Relaxed structures from a DFT study of interstitial Fe in InSe (R3m)

They can include metastable forms and reference structures, such as a clean host or a free molecule. Learned potentials proposed many of the starting structures, and made any amorphous part.

A periodic cell (1 Fe, 24 In and 24 Se atoms, net moment 4 μB), relaxed in DD-RSH-CAM with forces of up to 0.11 eV/Å left:
49
Lattice="-8.0384 2.3205 -8.4174 -2.0096 -8.1217 -8.4174 -10.048 1.1602 8.4174" pbc="T T T"
In -10.071 -5.818 -14.077
Se -10.106 -3.488 -12.815
Se -8.031 -2.439 -9.752
Se -6.024 -6.102 -9.69
Se -10.074 -5.82 -9.733
Se -12.153 -2.231 -9.625
In -9.99 -1.101 -8.561
In -7.96 -4.793 -8.528
In -4.117 -4.779 -8.497
In -12.064 -4.636 -8.469
In -16.051 -4.672 -8.423
In -14.003 -1.035 -8.105
In -6.025 -1.102 -5.813
In -10.152 -1.005 -5.776
In -8.009 -4.696 -5.739
In -4.093 -4.715 -5.694
In -12.032 -4.608 -5.671
In -16.059 -4.642 -5.621
In -18.1 -1.183 -5.593
In -14.067 -1.089 -5.338
Se -8.045 -2.305 -4.598
Se -4.051 -2.292 -4.495
Se -14.016 -5.785 -4.398
Se -10.026 -5.792 -4.444
Se -11.964 -2.315 -4.374
Se -6.023 1.132 -4.429
Se -16.123 -2.368 -4.293
Se -9.988 1.125 -4.335
Se -13.966 1.294 -4.336
Se -6.072 -5.416 -4.1
Fe -6.265 -3.26 -2.862
Se -1.791 -1.22 -1.547
Se -12.051 -4.66 -1.276
Se -14.084 -1.253 -1.331
Se -10.12 -1.19 -1.293
Se -6.168 -1.242 -1.344
Se -12.055 2.307 -1.292
Se -16.019 2.353 -1.336
Se -7.983 -4.571 -1.097
In -16.09 -0.012 -0.177
In -12.129 -0.036 -0.051
In -10.107 -3.469 0.03
In -3.874 -0.482 0.009
In -8.143 -0.008 -0.042
In -12.004 0.031 2.757
In -7.958 -0.022 2.77
In -3.844 0.249 2.768
Se -10.008 -1.153 4.01
In -10.031 1.121 8.355

A periodic cell (1 Fe, 24 In and 24 Se atoms, charge -1, net moment 3 μB), relaxed in DD-RSH-CAM with forces of up to 0.14 eV/Å left:
49
Lattice="-8.0384 2.3205 -8.4174 -2.0096 -8.1217 -8.4174 -10.048 1.1602 8.4174" pbc="T T T"
In -10.125 -5.86 -13.944
Se -10.021 -3.464 -12.813
Se -5.967 -5.746 -9.916
Se -7.955 -2.362 -9.837
Se -12.098 -2.337 -9.774
Se -10.011 -5.794 -9.659
In -12.151 -4.673 -8.553
In -4.026 -4.704 -8.452
In -7.929 -4.625 -8.508
In -6.062 -1.228 -8.482
In -16.054 -4.667 -8.437
In -8.081 2.232 -8.401
In -10.013 -2.284 -7.968
Fe -10.597 0.736 -7.407
In -12.008 -4.583 -5.762
In -16.018 -4.662 -5.654
In -7.991 -4.613 -5.731
In -6.048 -1.184 -5.681
In -4.046 -4.716 -5.646
In -14.021 -1.142 -5.647
In -11.962 2.096 -5.452
In -10.095 -0.952 -5.312
Se -10.017 -5.781 -4.511
Se -6.043 -5.9 -4.426
Se -14.004 -5.811 -4.415
Se -4.025 -2.361 -4.435
Se -16.053 -2.333 -4.432
Se -8.013 -2.345 -4.377
Se -5.979 1.138 -4.432
Se -12.108 -2.38 -4.313
Se -14.148 1.116 -4.305
Se -9.891 1.337 -3.838
Se -6.095 -1.201 -1.395
Se -12.14 2.23 -1.356
Se -8.02 -4.662 -1.261
Se -1.9 -1.418 -1.294
Se -14.053 -1.219 -1.277
Se -10.065 -1.206 -1.27
Se -12.051 -4.731 -1.239
Se -16.082 2.314 -1.221
In -4.06 0.089 -0.331
In -8.035 -0.024 -0.062
In -10.042 -3.531 -0.022
In -5.97 -3.481 -0.046
In -12.08 -0.04 -0.019
In -8.01 -0.017 2.732
In -10.032 -3.491 2.762
In -12.058 -0.003 2.772
Se -10.027 -1.158 3.992

A periodic cell (24 In and 24 Se atoms), relaxed in HSE06:
48
Lattice="-8.0384 2.3205 -8.4174 -2.0096 -8.1217 -8.4174 -10.048 1.1602 8.4174" pbc="T T T"
In -10.087 -5.785 -14.087
Se -10.083 -3.463 -12.836
Se -10.076 -5.776 -9.705
Se -6.056 -5.784 -9.71
Se -12.083 -2.303 -9.701
Se -8.07 -2.3 -9.7
In -16.103 -4.618 -8.449
In -12.086 -4.621 -8.446
In -8.061 -4.623 -8.449
In -10.076 -1.136 -8.447
In -16.12 -4.627 -5.666
In -12.097 -4.621 -5.663
In -8.079 -4.625 -5.666
In -4.061 -4.625 -5.672
In -14.108 -1.139 -5.666
In -10.089 -1.145 -5.666
In -6.066 -1.145 -5.666
Se -14.103 -5.784 -4.412
Se -10.084 -5.787 -4.411
Se -6.063 -5.792 -4.42
Se -16.115 -2.307 -4.415
Se -12.095 -2.298 -4.409
Se -8.073 -2.303 -4.412
Se -4.055 -2.309 -4.409
Se -14.104 1.18 -4.409
Se -10.088 1.178 -4.417
Se -6.068 1.176 -4.409
Se -12.087 -4.622 -1.291
Se -8.063 -4.622 -1.29
Se -14.096 -1.14 -1.288
Se -10.075 -1.14 -1.287
Se -6.052 -1.139 -1.28
Se -2.038 -1.14 -1.292
Se -16.102 2.34 -1.285
Se -12.088 2.345 -1.289
In -12.085 -6.943 -0.036
In -14.096 -3.462 -0.038
In -10.073 -3.462 -0.038
In -6.054 -3.462 -0.032
In -16.104 0.019 -0.032
In -12.091 0.025 -0.039
In -8.065 0.024 -0.036
In -4.043 0.021 -0.036
In -10.087 -3.463 2.746
In -8.075 0.017 2.749
In -4.065 0.017 2.747
In -12.097 0.017 2.754
Se -10.084 -1.141 4

A periodic cell (1 Fe, 24 In and 24 Se atoms, charge +1, net moment 5 μB), relaxed in HSE06 with forces of up to 0.14 eV/Å left:
49
Lattice="-8.0384 2.3205 -8.4174 -2.0096 -8.1217 -8.4174 -10.048 1.1602 8.4174" pbc="T T T"
In -10.05 -5.806 -14.083
Se -10.078 -3.472 -12.841
Se -6.054 -5.87 -9.751
Se -10.073 -5.831 -9.733
Se -8.103 -2.318 -9.747
Se -12.158 -2.277 -9.628
In -8.047 -4.655 -8.531
In -10.061 -1.081 -8.461
In -16.07 -4.681 -8.422
In -12.072 -4.68 -8.445
In -14.05 -1.179 -8.095
In -3.992 -4.658 -5.775
In -8.047 -4.648 -5.757
In -6.039 -1.117 -5.796
In -12.042 -4.622 -5.653
In -10.061 -1.113 -5.663
In -16.075 -4.65 -5.632
In -12.023 2.304 -5.647
In -14.061 -1.162 -5.344
Se -4.062 -2.327 -4.497
Se -14.041 -5.798 -4.395
Se -10.01 -5.792 -4.436
Se -6.014 -5.659 -4.389
Se -7.941 -2.359 -4.438
Se -6.035 1.123 -4.42
Se -10.03 1.165 -4.37
Se -16.146 -2.367 -4.307
Se -11.971 -2.346 -4.318
Se -14.046 1.234 -4.314
Fe -6.022 -3.464 -2.881
Se -1.968 -1.131 -1.369
Se -12.018 -4.654 -1.313
Se -14.077 -1.176 -1.338
Se -10.062 -1.177 -1.311
Se -12.066 2.304 -1.288
Se -16.063 2.36 -1.329
Se -7.945 -4.599 -1.17
Se -6.041 -1.315 -1.237
In -14.082 -3.522 -0.134
In -16.108 0.009 -0.148
In -12.078 -0.029 -0.053
In -10.064 -3.464 -0.009
In -3.974 -0.062 -0.037
In -8.079 -0.021 -0.037
In -12.001 0.03 2.743
In -10.047 -3.48 2.781
In -8.014 -0.009 2.761
Se -10.03 -1.151 4.024
In -10.034 1.161 8.379

A periodic cell (1 Fe, 24 In and 24 Se atoms, charge +1, net moment 3 μB), relaxed in HSE06 with forces of up to 0.15 eV/Å left:
49
Lattice="-8.0384 2.3205 -8.4174 -2.0096 -8.1217 -8.4174 -10.048 1.1602 8.4174" pbc="T T T"
In -10.027 -5.789 -14.083
Se -10.057 -3.464 -12.837
Se -6.038 -5.847 -9.765
Se -8.084 -2.317 -9.752
Se -10.071 -5.826 -9.746
Se -12.148 -2.284 -9.628
In -12.069 -4.676 -8.454
In -8.047 -4.659 -8.537
In -16.072 -4.657 -8.447
In -10.046 -1.159 -8.447
In -14.063 -1.178 -8.138
In -8.054 -4.666 -5.767
In -3.979 -4.659 -5.778
In -6.024 -1.122 -5.778
In -16.072 -4.639 -5.654
In -12.045 -4.639 -5.663
In -10.055 -1.159 -5.635
In -14.055 -1.159 -5.386
Se -7.947 -2.372 -4.456
Se -4.084 -2.363 -4.469
Se -14.055 -5.796 -4.401
Se -10.019 -5.797 -4.432
Se -6.005 -5.679 -4.431
Se -6.02 1.136 -4.419
Se -10.033 1.168 -4.402
Se -16.122 -2.352 -4.327
Se -11.984 -2.362 -4.314
Se -14.059 1.232 -4.312
Fe -6.027 -3.456 -2.838
Se -12.022 -4.662 -1.325
Se -14.06 -1.162 -1.34
Se -10.061 -1.17 -1.286
Se -2.011 -1.157 -1.255
Se -12.069 2.302 -1.286
Se -16.072 2.353 -1.325
Se -7.942 -4.588 -1.204
Se -6.023 -1.285 -1.201
In -14.066 -3.507 -0.132
In -16.092 0.007 -0.133
In -12.038 -6.956 -0.029
In -10.056 -3.477 -0.026
In -12.08 -0.021 -0.031
In -8.059 -0.014 -0.043
In -4.019 0.008 -0.019
In -8.023 -0.002 2.749
In -10.04 -3.479 2.762
In -12.041 0.011 2.766
In -4.024 0.019 2.794
Se -10.036 -1.156 4.011

A periodic cell (1 Fe, 24 In and 24 Se atoms, charge +1, net moment 3 μB), relaxed in DD-RSH-CAM with forces of up to 0.15 eV/Å left:
49
Lattice="-8.0384 2.3205 -8.4174 -2.0096 -8.1217 -8.4174 -10.048 1.1602 8.4174" pbc="T T T"
In -10.027 -5.803 -14.075
Se -10.056 -3.473 -12.838
Se -10.072 -5.819 -9.755
Se -6.04 -5.844 -9.768
Se -8.082 -2.32 -9.759
Se -12.154 -2.266 -9.635
In -16.064 -4.652 -8.479
In -12.072 -4.666 -8.471
In -8.047 -4.657 -8.538
In -10.043 -1.151 -8.45
In -14.058 -1.168 -8.118
In -8.04 -4.678 -5.752
In -3.986 -4.668 -5.761
In -6.024 -1.127 -5.774
In -16.074 -4.633 -5.666
In -12.047 -4.648 -5.663
In -10.063 -1.153 -5.628
In -12.05 2.302 -5.624
In -14.052 -1.166 -5.355
Se -7.957 -2.372 -4.46
Se -4.085 -2.366 -4.456
Se -14.064 -5.794 -4.399
Se -10.018 -5.791 -4.421
Se -6.002 -5.742 -4.435
Se -6.01 1.129 -4.42
Se -10.021 1.162 -4.382
Se -16.134 -2.357 -4.323
Se -11.98 -2.377 -4.305
Se -14.07 1.231 -4.312
Fe -6.021 -3.379 -2.771
Se -12.017 -4.662 -1.332
Se -14.073 -1.172 -1.344
Se -10.074 -1.151 -1.304
Se -2.004 -1.162 -1.287
Se -12.061 2.294 -1.302
Se -16.073 2.361 -1.342
Se -7.923 -4.57 -1.225
Se -6.024 -1.265 -1.187
In -14.065 -3.513 -0.134
In -10.049 -3.462 -0.055
In -16.096 0.015 -0.144
In -12.043 -6.959 -0.039
In -12.098 -0.023 -0.029
In -8.077 -0.002 -0.049
In -3.992 0.005 -0.023
In -10.042 -3.485 2.752
In -12.039 0.009 2.786
In -8.037 0.004 2.759
Se -10.038 -1.169 4.02

A periodic cell (1 Fe, 24 In and 24 Se atoms, charge +1, net moment 5 μB), relaxed in DD-RSH-CAM:
49
Lattice="-8.0384 2.3205 -8.4174 -2.0096 -8.1217 -8.4174 -10.048 1.1602 8.4174" pbc="T T T"
In -10.057 -5.811 -14.074
Se -10.077 -3.478 -12.829
Se -6.057 -5.873 -9.759
Se -8.114 -2.314 -9.755
Se -10.076 -5.83 -9.739
Se -12.154 -2.28 -9.625
In -8.047 -4.652 -8.543
In -10.065 -1.061 -8.467
In -16.071 -4.689 -8.423
In -12.074 -4.684 -8.449
In -14.045 -1.181 -8.083
In -8.053 -4.658 -5.759
In -3.983 -4.667 -5.777
In -6.037 -1.113 -5.795
In -10.067 -1.1 -5.662
In -16.077 -4.658 -5.619
In -12.038 -4.621 -5.642
In -12.015 2.296 -5.641
In -14.065 -1.164 -5.323
Se -7.947 -2.361 -4.452
Se -4.048 -2.327 -4.512
Se -14.036 -5.799 -4.386
Se -10.01 -5.792 -4.421
Se -6.014 -5.67 -4.406
Se -6.041 1.12 -4.408
Se -16.157 -2.374 -4.299
Se -11.967 -2.345 -4.311
Se -14.045 1.239 -4.312
Se -10.031 1.166 -4.35
Fe -6.02 -3.461 -2.885
Se -1.966 -1.121 -1.389
Se -12.016 -4.651 -1.32
Se -14.076 -1.174 -1.345
Se -10.056 -1.181 -1.326
Se -12.067 2.307 -1.299
Se -16.059 2.358 -1.336
Se -7.948 -4.602 -1.159
Se -6.04 -1.31 -1.223
In -16.114 0.005 -0.162
In -14.084 -3.522 -0.147
In -12.069 -0.028 -0.07
In -10.069 -3.459 -0.012
In -3.962 -0.062 -0.039
In -8.087 -0.015 -0.039
In -11.987 0.037 2.74
In -10.053 -3.476 2.793
In -8.02 -0.007 2.774
Se -10.033 -1.148 4.04
In -10.033 1.16 8.368
